DFT results

C8H8OS2 (space group P-1), +1.5% (001) biaxial strain / rVV10 / E_strain: 0.265 meV atom⁻¹ / avg. in-plane stress (+ = tension): 0.347 GPa
Pt5Sn2 (space group P4/mmm) / HSE06 / bulk modulus B0: 195 GPa
ZrPd2Al (space group P6_3/mmc) / PET-OMAD-S (machine-learned potential) (remark: without LO-TO splitting) / top zone-centre optical mode: 314 cm⁻¹
IrPd2AgO6 (space group R3) / r²SCAN+rVV10 / formation energy per atom: -0.5 eV atom⁻¹
L10 NiFe (space group P4/mmm) / r²SCAN / average DOS within approximately ±0.2 eV of the Fermi level: 0.609 states/eV per atom / mean magnitude of the group velocity on the Fermi surface: 5.284 10⁵ m/s / spin polarization near EF: -56.02 % / largest atomic spin magnetic moment: 2.930 μB; vs measured: NiFe (alloy, Fm-3m): ordered moment 2.6 μB (for Fe, neutron diffuse scattering)
4H-SnS2, at 6 GPa / rev-vdW-DF2 / cell volume per atom: 20 A^3/atom
AuBiOSe (space group P4/nmm) / HSE06 / calculated band-gap energy: 0.6 eV
AlAsSiS (space group P3m1), +1% (0001) biaxial strain / HSE06+D3 / cell volume per atom: 23 A^3/atom